DFT results

| Compound | Space group | Method | Bulk modulus [GPa] | observed |
|---|---|---|---|---|
| Sc₃As₂ | Pnma | r²SCAN | 91 | - |
| Nb5PdPt4 | P4/mmm | r²SCAN | 239 | - |
| Pt₅InSi | P4/mmm | r²SCAN | 221 | - |
| Y₂Fe₃Al | R-3m | r²SCAN | 85 | - |
| TiSe₅ | Cmcm | r2SCAN+rVV10 | 32 | - |
| ordered NiGe₀.₅Si₀.₅ | Pmn2₁ | r²SCAN | 164 | - |
| Ca₄PtAgAu₂ | R-3m | r²SCAN | 55 | - |
| LaMo₂O₆ | P2₁ | r2SCAN+U | 131 | - |
| CeVO4 | I41/amd | r2SCAN+U | 114 | bulk modulus = 125 GPa (zircon, powder, 300 K, high-pressure synchrotron XRD) |
| ErRhGa | Pnma | r²SCAN | 124 | - |
| Co₂Ni₃Pt | R-3m | r²SCAN | 220 | - |
| PdTi3S6 | P-31c | r²SCAN | 70 | - |